First-principles data

We ran PBEsol on ZrMoGe2 (R-3m, no. 166) and found that its atomic volume is 18 Å³ per atom.
We ran LCBOP (force field) on C (Fd-3m) (+1.6% biaxial strain in the (001) plane) and found that its atomic volume is 6 Å³ per atom. In the lab, unstrained C (Fd-3m) shows a volume of 5.67 Å³/atom (303 K, diffraction).
We ran PET-OMAD-S (machine-learned potential) on ordered Zr0.5Hf0.5N (R-3m, no. 166) and found that its atomic volume is 12 Å³ per atom.
When zinc-blende ZnS (-3% biaxial strain parallel to (001)) is calculated with optB88-vdW, the atomic volume is 20 Å³ per atom. Measurements on unstrained ZnS (F-43m) find a volume of 19.78 Å³/atom (diffraction).
When antiperovskite La3InN (Pm-3m, no. 221) is calculated with PBEsol, the atomic volume is 26 Å³ per atom. Experiment gives it a volume of 26.96 Å³/atom (diffraction).
We ran MACE-MPA-0 (machine-learned potential) on BeZnSeTe (R3m, no. 160) (+3% [0001] uniaxial strain) and found that its atomic volume is 24 Å³ per atom.
We ran GFN1-xTB (tight binding) on gamma-CuBr (at 1 GPa) and found that its atomic volume is 24 Å³ per atom. As measured, CuBr (F-43m) at ambient pressure has a volume of 23.03 Å³/atom (diffraction).
We ran r2SCAN on rock-salt CaTe and found that its atomic volume is 33 Å³ per atom. Experimentally, it has a volume of 31.93 Å³/atom (diffraction).
When Mg2PI (R-3m) is calculated with PBEsol, the atomic volume is 23 Å³ per atom.
We ran rigid-ion Morse (force field) on Ruddlesden-Popper Sr2TiO4 (I4/mmm) (at 8 GPa) and found that its atomic volume is 13 Å³ per atom. Measurements on Sr2TiO4 (I4/mmm) at ambient pressure find a volume of 13.58 Å³/atom (diffraction).
We ran PBE on Cu2As (P4/nmm, no. 129) and found that its atomic volume is 15 Å³ per atom. Measurements on it find a volume of 14.21 Å³/atom (diffraction).
We ran PBE on B1 CdO (at 4 GPa) and found that its atomic volume is 13 Å³ per atom. When CdO (Fm-3m) at ambient pressure is measured, the volume is 12.95 Å³/atom (diffraction).